Calculated properties

## Cs2I4O11 (P1), temperature: 300
Boltzmann equation in PET-MAD, on a structure that the potential relaxed and DFT didn't results
Tr(κ_L)/3 at 300 K (BTE, ML interatomic potential): 0.61 W/m-K
MLIP-BTE lattice thermal conductivity κ_L in the best-conducting direction at 300 K: 0.80 W/m-K
MLIP-BTE phonon thermal conductivity at 300 K, minimised over all directions: 0.45 W/m-K
max/min LTC anisotropy at 300 K (MLIP-BTE): 1.79
MLIP-BTE average κ_lat at 300 K with no isotope scattering: 0.62 W/m-K
MLIP-BTE average phonon linewidth normalized by frequency at 300 K: 7.85 %

## YOH (F-43m), temperature: 300
Boltzmann equation in PET-MAD, on a structure that the potential relaxed and DFT didn't results
Tr(κ_L)/3 at 300 K (BTE, ML interatomic potential): 32.94 W/m-K
MLIP-BTE lattice thermal conductivity κ_L in the best-conducting direction at 300 K: 32.94 W/m-K
MLIP-BTE phonon thermal conductivity at 300 K, minimised over all directions: 32.94 W/m-K
max/min LTC anisotropy at 300 K (MLIP-BTE): 1.00
MLIP-BTE average κ_lat at 300 K with no isotope scattering: 33.00 W/m-K
MLIP-BTE average phonon linewidth normalized by frequency at 300 K: 0.79 %

## cadmium diphosphide (Pna21), temperature: 300
Boltzmann equation in PET-MAD, on a structure that the potential relaxed and DFT didn't results
Tr(κ_L)/3 at 300 K (BTE, ML interatomic potential): 7.44 W/m-K
MLIP-BTE lattice thermal conductivity κ_L in the best-conducting direction at 300 K: 8.00 W/m-K
MLIP-BTE phonon thermal conductivity at 300 K, minimised over all directions: 7.00 W/m-K
max/min LTC anisotropy at 300 K (MLIP-BTE): 1.14
MLIP-BTE average κ_lat at 300 K with no isotope scattering: 7.59 W/m-K
MLIP-BTE average phonon linewidth normalized by frequency at 300 K: 1.14 %
experimental value: CdP2 (P43212): thermal conductivity 15 W/(m K) (single crystal, 300 K)

## VCsN2 (Fd-3m), temperature: 300
Boltzmann equation in PET-MAD, on a structure that the potential relaxed and DFT didn't results
Tr(κ_L)/3 at 300 K (BTE, ML interatomic potential): 5.51 W/m-K
MLIP-BTE lattice thermal conductivity κ_L in the best-conducting direction at 300 K: 5.51 W/m-K
MLIP-BTE phonon thermal conductivity at 300 K, minimised over all directions: 5.51 W/m-K
max/min LTC anisotropy at 300 K (MLIP-BTE): 1.00
MLIP-BTE average κ_lat at 300 K with no isotope scattering: 5.52 W/m-K
MLIP-BTE average phonon linewidth normalized by frequency at 300 K: 3.97 %

## Cd3PbAgNaO6 (P3112), temperature: 300
Boltzmann equation in PET-MAD, on a structure that the potential relaxed and DFT didn't results
Tr(κ_L)/3 at 300 K (BTE, ML interatomic potential): 2.25 W/m-K
MLIP-BTE lattice thermal conductivity κ_L in the best-conducting direction at 300 K: 2.34 W/m-K
MLIP-BTE phonon thermal conductivity at 300 K, minimised over all directions: 2.09 W/m-K
max/min LTC anisotropy at 300 K (MLIP-BTE): 1.12
MLIP-BTE average κ_lat at 300 K with no isotope scattering: 2.26 W/m-K
MLIP-BTE average phonon linewidth normalized by frequency at 300 K: 5.26 %

## CsGdO2 (P63/mmc), temperature: 300
Boltzmann equation in PET-OMat, on a structure that the potential relaxed and DFT didn't results
Tr(κ_L)/3 at 300 K (BTE, ML interatomic potential): 3.93 W/m-K
MLIP-BTE lattice thermal conductivity κ_L in the best-conducting direction at 300 K: 4.59 W/m-K
MLIP-BTE phonon thermal conductivity at 300 K, minimised over all directions: 2.61 W/m-K
max/min LTC anisotropy at 300 K (MLIP-BTE): 1.76
MLIP-BTE average κ_lat at 300 K with no isotope scattering: 3.94 W/m-K
MLIP-BTE average phonon linewidth normalized by frequency at 300 K: 4.48 %

## NiHgO2 (R-3m), temperature: 300
Boltzmann equation in PET-OMat, on a structure that the potential relaxed and DFT didn't results
Tr(κ_L)/3 at 300 K (BTE, ML interatomic potential): 18.71 W/m-K
MLIP-BTE lattice thermal conductivity κ_L in the best-conducting direction at 300 K: 28.23 W/m-K
MLIP-BTE phonon thermal conductivity at 300 K, minimised over all directions: 13.95 W/m-K
max/min LTC anisotropy at 300 K (MLIP-BTE): 2.02
MLIP-BTE average κ_lat at 300 K with no isotope scattering: 19.15 W/m-K
MLIP-BTE average phonon linewidth normalized by frequency at 300 K: 1.61 %

## Sn3Ca2BaTe3O18 (P312), temperature: 300
Boltzmann equation in PET-MAD, on a structure that the potential relaxed and DFT didn't results
Tr(κ_L)/3 at 300 K (BTE, ML interatomic potential): 6.23 W/m-K
MLIP-BTE lattice thermal conductivity κ_L in the best-conducting direction at 300 K: 8.19 W/m-K
MLIP-BTE phonon thermal conductivity at 300 K, minimised over all directions: 2.30 W/m-K
max/min LTC anisotropy at 300 K (MLIP-BTE): 3.56
MLIP-BTE average κ_lat at 300 K with no isotope scattering: 6.36 W/m-K
MLIP-BTE average phonon linewidth normalized by frequency at 300 K: 0.94 %

## CeHf7O16 (P1), temperature: 300
Boltzmann equation in PET-OMat, on a structure that the potential relaxed and DFT didn't results
Tr(κ_L)/3 at 300 K (BTE, ML interatomic potential): 4.34 W/m-K
MLIP-BTE lattice thermal conductivity κ_L in the best-conducting direction at 300 K: 4.73 W/m-K
MLIP-BTE phonon thermal conductivity at 300 K, minimised over all directions: 4.10 W/m-K
max/min LTC anisotropy at 300 K (MLIP-BTE): 1.15
MLIP-BTE average κ_lat at 300 K with no isotope scattering: 4.35 W/m-K
MLIP-BTE average phonon linewidth normalized by frequency at 300 K: 2.47 %

## 3R-copper indium oxide, temperature: 300, grain: 50
Boltzmann equation in PET-OMat, on a structure that the potential relaxed and DFT didn't results
Tr(κ_L)/3 at 300 K (BTE, ML interatomic potential): 17.96 W/m-K
MLIP-BTE lattice thermal conductivity κ_L in the best-conducting direction at 300 K: 26.59 W/m-K
MLIP-BTE phonon thermal conductivity at 300 K, minimised over all directions: 13.65 W/m-K
max/min LTC anisotropy at 300 K (MLIP-BTE): 1.95
MLIP-BTE average κ_lat at 300 K with no isotope scattering: 18.33 W/m-K
MLIP-BTE average phonon linewidth normalized by frequency at 300 K: 1.30 %

## NiK3H4Cl (P4/nmm), temperature: 300
Boltzmann equation in PET-MAD, on a structure that the potential relaxed and DFT didn't results
Tr(κ_L)/3 at 300 K (BTE, ML interatomic potential): 1.36 W/m-K
MLIP-BTE lattice thermal conductivity κ_L in the best-conducting direction at 300 K: 1.48 W/m-K
MLIP-BTE phonon thermal conductivity at 300 K, minimised over all directions: 1.13 W/m-K
max/min LTC anisotropy at 300 K (MLIP-BTE): 1.31
MLIP-BTE average κ_lat at 300 K with no isotope scattering: 1.37 W/m-K
MLIP-BTE average phonon linewidth normalized by frequency at 300 K: 4.70 %

## TiBe2O4 (Cmmm), temperature: 300, grain: 20
Boltzmann equation in PET-MAD, on a structure that the potential relaxed and DFT didn't results
Tr(κ_L)/3 at 300 K (BTE, ML interatomic potential): 19.12 W/m-K
MLIP-BTE lattice thermal conductivity κ_L in the best-conducting direction at 300 K: 32.49 W/m-K
MLIP-BTE phonon thermal conductivity at 300 K, minimised over all directions: 10.75 W/m-K
max/min LTC anisotropy at 300 K (MLIP-BTE): 3.02
MLIP-BTE average κ_lat at 300 K with no isotope scattering: 19.25 W/m-K
MLIP-BTE average phonon linewidth normalized by frequency at 300 K: 3.16 %

## BeSrK2I4Br2 (Cmc21), temperature: 300
Boltzmann equation in PET-MAD, on a structure that the potential relaxed and DFT didn't results
Tr(κ_L)/3 at 300 K (BTE, ML interatomic potential): 0.32 W/m-K
MLIP-BTE lattice thermal conductivity κ_L in the best-conducting direction at 300 K: 0.41 W/m-K
MLIP-BTE phonon thermal conductivity at 300 K, minimised over all directions: 0.27 W/m-K
max/min LTC anisotropy at 300 K (MLIP-BTE): 1.52
MLIP-BTE average κ_lat at 300 K with no isotope scattering: 0.32 W/m-K
MLIP-BTE average phonon linewidth normalized by frequency at 300 K: 6.06 %

## InSiSb (Imm2), temperature: 300
Boltzmann equation in PET-MAD, on a structure that the potential relaxed and DFT didn't results
Tr(κ_L)/3 at 300 K (BTE, ML interatomic potential): 12.80 W/m-K
MLIP-BTE lattice thermal conductivity κ_L in the best-conducting direction at 300 K: 16.07 W/m-K
MLIP-BTE phonon thermal conductivity at 300 K, minimised over all directions: 10.24 W/m-K
max/min LTC anisotropy at 300 K (MLIP-BTE): 1.57
MLIP-BTE average κ_lat at 300 K with no isotope scattering: 12.94 W/m-K
MLIP-BTE average phonon linewidth normalized by frequency at 300 K: 0.60 %

## BeBaK2I4Br2 (Cmc21), temperature: 300
Boltzmann equation in PET-MAD, on a structure that the potential relaxed and DFT didn't results
Tr(κ_L)/3 at 300 K (BTE, ML interatomic potential): 0.35 W/m-K
MLIP-BTE lattice thermal conductivity κ_L in the best-conducting direction at 300 K: 0.44 W/m-K
MLIP-BTE phonon thermal conductivity at 300 K, minimised over all directions: 0.28 W/m-K
max/min LTC anisotropy at 300 K (MLIP-BTE): 1.55
MLIP-BTE average κ_lat at 300 K with no isotope scattering: 0.35 W/m-K
MLIP-BTE average phonon linewidth normalized by frequency at 300 K: 5.36 %

## Ni3Sc2YSb3 (P3m1), temperature: 300
Boltzmann equation in PET-MAD, on a structure that the potential relaxed and DFT didn't results
Tr(κ_L)/3 at 300 K (BTE, ML interatomic potential): 7.31 W/m-K
MLIP-BTE lattice thermal conductivity κ_L in the best-conducting direction at 300 K: 7.81 W/m-K
MLIP-BTE phonon thermal conductivity at 300 K, minimised over all directions: 6.31 W/m-K
max/min LTC anisotropy at 300 K (MLIP-BTE): 1.24
MLIP-BTE average κ_lat at 300 K with no isotope scattering: 7.47 W/m-K
MLIP-BTE average phonon linewidth normalized by frequency at 300 K: 0.68 %